In experiments on MgB2 (P6/mmm), the plasma energy is 6.3 eV (in the basal plane, 295 K, ellipsometry and reflectivity) and the plasma energy is 6.3 eV (roughly, along c, from the spectral weight below 1.7 eV, at room temperature, by ellipsometry and reflectivity, on a single crystal). PBE gives AlB2-type MgB2 (P6/mmm) a DOS near EF (about ±0.2 eV) of 0.235 states/eV per atom, a mean Fermi velocity ⟨vF⟩ of 8.350 10⁵ m/s, a ħω_p (directional average) of 7.035 eV, an intraband plasma frequency ωp (E ∥ ab) of 7.154 eV, a ħω_p,c of 6.790 eV and a directionally averaged resistivity–mean free path product of 9.103 10⁻¹⁶ Ω m².